Simulation summary

With WC, we obtain for KCdBiBr6 in P312 a volume of 34.1 Å³ per atom.
Calculations on In3Al2NSb4 in C2 with AM05 (remark: doubtful: it includes the strain energy of another functional's geometry) yield a formation energy of -0.12 eV per atom.
Calculations on La3Cu3Sb4 in #220 (+1.5% equibiaxial strain in (110)) with DFT (LDA) yield a theoretical smallest direct gap of 0.214 eV.
Calculations on Sc4Ti2N in I4/mmm with hybrid DFT (HSE06) (remark: doubtful: it includes the strain energy of another functional's geometry) yield a formation energy of -0.31 eV per atom.
With DFT (r2SCAN), we obtain for Ag6AsPS6 in R3 (at 0.5 GPa) a mean electron effective mass of 0.47 electron masses.
With hybrid DFT (HSE06), we obtain for In3Y4BN8 in #156 (pressure: 5 GPa) a theoretical band gap of 1.21 eV.
Calculations on MnAs2O6 in P-31m (spins up-up-down) with LDA (VWN)+U yield a largest spin moment on one atom of 4.549 μB and an energy relative to the parallel start of -5.380 meV per Mn atom.
Calculations on Ca3Ti2O7 in Cmc21 (+0.75% biaxial strain in the (001) plane) with DFT (r2SCAN) yield a lattice constant a of 19.61 Å, a lattice constant b of 5.457 Å, a lattice constant c of 5.414 Å, a density of 3.761 g/cm³, a mean distance to the nearest neighbour of 2.043 Å and a shortest distance from O to its first shell of neighbours of 1.933 Å. Measurements on Ca3Ti2O7 (Cmc21) find a = 19.528 Å (single crystal, 300 K, synchrotron X-ray scattering, on the paper's own axes). Measurements on unstrained Ca3Ti2O7 (Cmc21) find a density of 3.75 g/cm³ (annealed at 1200 C).